First-principles data

1. Ruddlesden-Popper Sr2TiO4 (I4/mmm), at 5 GPa: SCAN calculated smallest direct gap 2.613 eV
2. Li2FeO2 (P-3m1): DFT (PBEsol) ΔEf -1.49 eV/atom
3. Ba3Zr2Te7 (I4/mmm): DFT (LDA) (remark: doubtful: it includes the strain energy of another functional's geometry) ΔEf -1.28 eV/atom
4. MoSSe (P-6m2, hexagonal), ordered P-6m2 structure with 5% unlike-atom pairs: DFT (LDA) (remark: doubtful: it includes the strain energy of another functional's geometry) ΔEf -0.90 eV/atom
5. zinc-blende indium phosphide, uniaxial strain ∥ [110]: -2.25%: rVV10 volume 26.3 Å³/atom; vs measured: unstrained InP (F-43m): volume = 25.41 Å³/atom (diffraction)
6. double perovskite MoNiBa2O6: WC largest single-site spin moment (m_max) 1.585 Bohr magnetons; vs measured: ordered moment = 2.04 μB (for Ni, by neutron diffraction, on a powder)
7. Sc3AlIn2N6 (P31m): SevenNet-l3i5 (machine-learned potential) ΔEf -1.04 eV/atom
8. Cd2SSe (P3m1, trigonal): PET-MAD-S 1.6 (machine-learned potential) lowest optical phonon frequency at Γ (imaginary shown as negative) 40.57 cm-1
9. Al5GaP6 (P31m): DFT (PBE) (remark: without LO-TO splitting) top zone-centre optical mode 427 cm-1
10. AlB7N8 (Pmm2, orthorhombic), under 2 GPa: HSE06@PBE calculated smallest direct gap 3.926 eV
11. AlBN2 (P3m1, trigonal), under 8 GPa: PET-OMat-S+D3(BJ) (machine-learned potential) volume 8.0 Å³/atom
12. TiV2 (Fd-3m), +1.5% uniaxial strain along [111], other dimensions held: MS2 DOS within ~0.2 eV of EF 2.755 states/eV per atom
13. ZrHfSi2O8 (Amm2, orthorhombic): GLLB-SC electron band mass 0.45 m_0
14. Zr2CSn MAX phase, (0001) plane strained biaxially by -0.75%: DFT (PBEsol) DOS within ~0.2 eV of EF 0.402 states/eV per atom, elastic strain energy 1.470 meV/atom, mean in-plane normal stress in the tension-positive convention -1.730 GPa
15. SnSi2 (P6/mmm, hexagonal): PW91 volume 20.6 Å³/atom
16. PbSe, sheet, +2% biaxial strain in its plane: GFN1-xTB (tight binding) (remark: without LO-TO splitting) top zone-centre optical mode 201 cm-1